{"formula": "WMoS4", "sg": "Pm", "xc": "HSE06", "computed lowest direct band-gap energy E_dir [eV]": 2.140, "experiment": "Mo0.5W0.5S2 (alloy, P63/mmc): smallest direct gap 1.86 eV (300 K, A exciton transition energy, exciton binding not added)"}
{"formula": "rock-salt CdS", "sg": "No. 225", "xc": "PBE", "computed lowest direct band-gap energy E_dir [eV]": 1.558, "experiment": "CdS (P63mc): band gap 2.42 eV"}
{"formula": "Cu₄ICl₃", "sg": "No. 215", "case": "-3% equibiaxial strain in (111), other strain components zero", "xc": "r²SCAN", "computed lowest direct band-gap energy E_dir [eV]": 1.106}
{"formula": "ScGe2SbS5", "case": "sheet", "xc": "HSE06", "computed lowest direct band-gap energy E_dir [eV]": 1.182}
{"formula": "elpasolite YLiCs₂Cl₆", "sg": "No. 225", "xc": "HSE03", "computed lowest direct band-gap energy E_dir [eV]": 6.116, "experiment": "band gap 7.5 eV (estimate from optical spectroscopy)"}
{"formula": "C₅Si", "sg": "No. 156", "case": "(0001)-plane biaxial strain: -0.75%", "xc": "PBEsol", "computed lowest direct band-gap energy E_dir [eV]": 2.963}
{"formula": "SiGe₃O₈", "sg": "No. 71", "xc": "PBE", "computed lowest direct band-gap energy E_dir [eV]": 2.285}
{"formula": "wurtzite SiGe", "sg": "P63mc", "case": "+1.2% uniaxial strain along [11-20]", "xc": "HSE06", "remark": "doubtful: the step to a band edge, which was taken from another method's bands, may not hold here", "computed lowest direct band-gap energy E_dir [eV]": 0.923}
{"formula": "Hf₂SnZrSi₄O₁₆", "sg": "No. 71", "case": "-3.6% equibiaxial strain in (001), other strain components zero", "xc": "r2SCAN+D3(BJ)-ATM", "computed lowest direct band-gap energy E_dir [eV]": 3.089}
{"formula": "B₂NP", "sg": "No. 160", "xc": "GFN1-xTB (tight binding)", "computed lowest direct band-gap energy E_dir [eV]": 1.303}
{"formula": "PbZrSrBaO₆", "sg": "No. 25", "xc": "HSE03", "computed lowest direct band-gap energy E_dir [eV]": 2.910}
{"formula": "GeSi₇", "sg": "No. 12", "case": "(010)-plane biaxial strain: +1.5%", "xc": "LDA", "computed lowest direct band-gap energy E_dir [eV]": 0.461}
{"formula": "Al₅GaAs₆", "sg": "No. 25", "case": "uniaxial ε_[010] = +2%, ε⊥ = 0", "xc": "PBE0@PBE", "computed lowest direct band-gap energy E_dir [eV]": 2.633}
{"formula": "Ge₃Si₁₁", "sg": "No. 44", "case": "under 1.5 GPa", "xc": "PBEsol", "computed lowest direct band-gap energy E_dir [eV]": 0.337}
{"formula": "Cu2ScAlO4", "sg": "P-3m1", "xc": "PBE+U", "computed lowest direct band-gap energy E_dir [eV]": 2.858}
{"formula": "ZrS₂", "case": "two-dimensional structure", "xc": "PBE", "computed lowest direct band-gap energy E_dir [eV]": 1.695}
{"formula": "AlScN₂", "sg": "No. 187", "xc": "r²SCAN", "computed lowest direct band-gap energy E_dir [eV]": 2.310}
{"formula": "AlGaYN₃", "sg": "No. 156", "xc": "LDA (VWN)", "computed lowest direct band-gap energy E_dir [eV]": 1.491}
{"formula": "Na₃SI", "sg": "No. 221", "case": "relaxed from the R32 structure", "xc": "HSE06", "computed lowest direct band-gap energy E_dir [eV]": 3.475}
{"formula": "LiSbS₂", "sg": "No. 160", "xc": "PBEsol", "computed lowest direct band-gap energy E_dir [eV]": 1.442}
{"formula": "ScInN₂", "sg": "No. 156", "case": "under 3 GPa", "xc": "PBEsol", "computed lowest direct band-gap energy E_dir [eV]": 1.516}
{"formula": "LaY₃O₆", "sg": "No. 146", "xc": "PBE", "computed lowest direct band-gap energy E_dir [eV]": 4.522}
{"formula": "Ga₃InO₆", "sg": "No. 8", "xc": "HSE06@PBE", "computed lowest direct band-gap energy E_dir [eV]": 2.870, "experiment": "In0.5Ga1.5O3 (alloy, monoclinic beta-Ga2O3 type (dominant), C2/m): band gap 4.55 eV (film)"}
{"formula": "Ga₅P₃As₂", "sg": "No. 119", "case": "lattice fixed to that of In₅P₃As₂", "xc": "B3LYP", "computed lowest direct band-gap energy E_dir [eV]": 0.346, "experiment": "GaP0.6As0.4 (alloy, F-43m): smallest direct gap 2.16 eV (polycrystal, 1e+17 carriers per cm³, 300 K, electroreflectance)"}
{"formula": "MoWS₂Te₂", "sg": "No. 156", "case": "(0001)-plane biaxial strain: +4.5%", "xc": "LDA", "remark": "doubtful: the gap is so narrow that the bands may be crossed or inverted", "computed lowest direct band-gap energy E_dir [eV]": 0.984}
{"formula": "Cd₃Mg₂STe₄", "sg": "No. 8", "xc": "PBEsol+D3(BJ)", "computed lowest direct band-gap energy E_dir [eV]": 1.021}
{"formula": "α-AlLiO₂", "case": "(0001)-plane biaxial strain: -1.2%", "xc": "HSE06", "computed lowest direct band-gap energy E_dir [eV]": 8.674}
{"formula": "Sn3Ge5S3Se5", "case": "sheet", "xc": "HSEsol", "computed lowest direct band-gap energy E_dir [eV]": 1.621}
{"formula": "SnTiSrBaO₆", "sg": "No. 99", "xc": "PBEsol", "computed lowest direct band-gap energy E_dir [eV]": 2.205}
{"formula": "ZrAl₂SrO₆", "sg": "No. 121", "case": "under 2.5 GPa", "xc": "PBE0@PBE", "computed lowest direct band-gap energy E_dir [eV]": 5.435}
{"formula": "TaO₂F", "sg": "No. 131", "xc": "revPBE", "computed lowest direct band-gap energy E_dir [eV]": 2.523, "experiment": "TaO2F (perovskite-type with empty A site, Pm-3m): band gap 4.1 eV (powder, diffuse reflectance)"}
{"formula": "YGaLuN₃", "sg": "No. 44", "case": "under 3 GPa", "xc": "HSE06@PBE", "computed lowest direct band-gap energy E_dir [eV]": 2.646}